{"compound": "hexagonal lanthana", "space_group": "P-3m1, no. 164", "system": "+3% biaxial strain in the (0001) plane", "method": "revPBE", "strain-induced change in total energy [meV per atom]": 18.43, "⟨σ∥⟩ (tension positive) [GPa]": 5.523}
{"compound": "β-copper(I) chloride", "method": "HSEsol", "calculated Eg^dir [eV]": 2.320, "experiment": "CuCl (F-43m): band gap = 3.4 eV"}
{"compound": "HfS2", "space_group": "P21/c", "method": "PBE", "density [g/cc]": 6.551, "average nearest-neighbor distance ⟨dNN⟩ [Å]": 2.540, "a [Å]": 6.135, "b lattice parameter [Å]": 6.364, "lattice parameter c [Å]": 6.390, "conventional-cell β [°]": 99.60, "experiment": "HfS2 (P-3m1): density = 6.03 g/cm³"}
{"compound": "monoclinic hafnium zirconium titanium silicide (Hf2ZrTiSi4)", "space_group": "Pm, no. 6", "system": "+3% biaxial strain in the (001) plane", "method": "PET-MAD-S 1.6 (machine-learned potential)", "strain-induced change in total energy [meV per atom]": 22.66, "⟨σ∥⟩ (tension positive) [GPa]": 7.013}
{"compound": "rhombohedral Cd2SSe", "space_group": "R3m, no. 160", "method": "PBE+D3(BJ)", "V/N [A^3/atom]": 27}
{"compound": "Ti3TlN", "space_group": "Pm-3m", "method": "PBEsol", "E_f [eV/atom]": -0.9}
{"compound": "cubic bismuth lead oxide (Bi2Pb2O7)", "space_group": "Fd-3m, no. 227", "method": "AM05", "remark": "doubtful: the average over energy may be far from the value at the Fermi level itself, and can even change the other way", "D(E) averaged from about 0.4 eV below to about 0.4 eV above EF [states/eV per atom]": 0.334}
{"compound": "tetragonal hafnia", "space_group": "P42/nmc, no. 137", "system": "+2% uniaxial strain along [001], other dimensions held", "method": "PBE", "remark": "without LO-TO splitting", "highest phonon wavenumber at q = 0 (without LO–TO splitting) [cm⁻¹]": 656, "experiment": "unstrained HfO2 (P21/c): highest zone-centre phonon = 773 cm⁻¹ (Raman scattering)"}
{"compound": "rhombohedral GaBSb2", "space_group": "R3m, no. 160", "method": "WC", "remark": "doubtful", "D(E) averaged from about 0.2 eV below to about 0.2 eV above EF [states/eV per atom]": 0.066}
{"compound": "NaGaSe2", "space_group": "I4/mcm", "method": "LDA", "calculated Eg^dir [eV]": 1.594}
{"compound": "orthorhombic ZnHgSSe", "space_group": "Pmm2, no. 25", "system": "+3% biaxial strain in the (001) plane", "method": "HSE06", "calculated bandgap [eV]": 1.1}
{"compound": "monoclinic Ti2SiGe", "space_group": "C2/m, no. 12", "system": "-1.2% biaxial strain in the (001) plane", "method": "PET-MAD-S 1.6 (machine-learned potential)", "minimum optical phonon frequency ω_min at the Γ point (imaginary modes negative) [cm⁻¹]": 63.97}